Calculated properties

SrCuBi [P6_3/mmc] by r²SCAN+rVV10 → particle elongation (Gibbs–Wulff construction) 1, equilibrium morphology flatness 1.04, area fraction of the dominant facet family in the Wulff shape 48 %, mean specific surface energy of the Wulff polyhedron 0.82 J/m2, energy of formation for a particle 5 nanometres in size -0.467 eV per atom, particle sphericity from the Wulff construction 0.96
BaSn2S3 [P2_1/m], Ag interstitial (Ag_i) by r²SCAN+rVV10, against HSE06's band edges → donor transition level below the conduction band minimum 0.48 eV, acceptor ionization energy 1.37 eV, energy separation between the deepest defect level and the nearest band edge 0.48 eV
Ni5InAl2 [Cmmm] by r2SCAN → ρ 7.83 g/cm^3, energy relative to competing phases 93 meV atom⁻¹, crystal binding energy relative to isolated atoms 4.45 eV per atom, Fermi-level density of states 0.48 per eV per atom
MnIn15Sb8P8 [C2] by r²SCAN+rVV10 → E_f -0.23 eV per atom
(11-20) La7Ta3W4O30 surface [R3], against: water by r²SCAN+rVV10 → VBM depth below vacuum (semi-local functional) 7.51 eV, EA (semi-local DFT) 3.68 eV
ZnO (zinc monoxide) [F-43m] by r2SCAN → ρ 5.73 g/cm^3, crystal binding energy relative to isolated atoms 3.78 eV per atom; vs observed: ZnO (P63mc): density = 5.66 g/cm³ (300 K), cohesive energy = 3.8 eV per atom (heat of atomization, solid oxide)
YAl2Si2 [P-3m1] by r2SCAN → cell volume per atom 20.0 Å3/atom; vs observed: volume = 20.06 Å³/atom (diffraction)
(10-12) Hf2TiN surface [P6_3/mmc] by r2SCAN → WF 3.85 eV